Computed values

Calculations on BaRuFeO6 (P312) with rMS-RPBEl (remark: doubtful) yield a ΔH_f of -1.37 eV/atom.
Calculations on ZrNbV2Ge2 (P4mm) with HSE06 yield a mean density of states in a window of roughly ±0.2 eV centred on E_F of 0.291 states/eV per atom.
Calculations on Ta3V2N5 (P-6m2) with HSE06 (remark: doubtful: it includes the strain energy of another functional's geometry) yield a ΔH_f of -1.23 eV/atom.
With PBEsol, we obtain for half-Heusler TiPdGe (biaxially strained by -1.5% in the (110) plane) a lowest zone-center optical phonon frequency (negative if imaginary) of 209.8 cm-1.
With PBEsol, we obtain for LiO (P-62m) (at 9 GPa) (remark: without LO-TO splitting) a highest Γ-point phonon frequency of 950 cm-1. In experiments on LiO (P63/mmc) at ambient pressure, the highest zone-centre phonon is 788 cm⁻¹ (powder, Raman).
Calculations on WPt2 (Immm) (-2.25% uniaxial strain along [100]) with r²SCAN yield an average volume per atom of 15.0 Å^3/atom.
Calculations on indium(I) chloride (Cmcm) (biaxially strained by -0.75% in the (001) plane) with PBEsol (remark: doubtful) yield an average ε_∞ of 7.425 and a directionally averaged long-wavelength refractive index of 2.725.
Calculations on LaAg2Ga2 (I4/mmm) with r²SCAN+SOC yield a ΔH_f of -0.46 eV/atom.
With PBEsol, we obtain for Na3TeF (Pm-3m) (+1.2% uniaxial strain parallel to [111]) a calculated minimum direct band gap of 2.416 eV.
With r²SCAN, we obtain for PbSnZn2Te4 (C2/m) a mean density of states in a window of roughly ±0.2 eV centred on E_F of 0.208 states/eV per atom.
With PET-OMat-S (machine-learned potential), we obtain for MgMnPd4Au2N2 (I4/mmm) (remark: not the ground state) an average volume per atom of 14.2 Å^3/atom.
Calculations on HgGaBr4 (P-1) (at 6 GPa) with PET-MAD-S 1.6+D3(BJ) (machine-learned potential) yield a lowest zone-center optical phonon frequency (negative if imaginary) of 27.00 cm-1.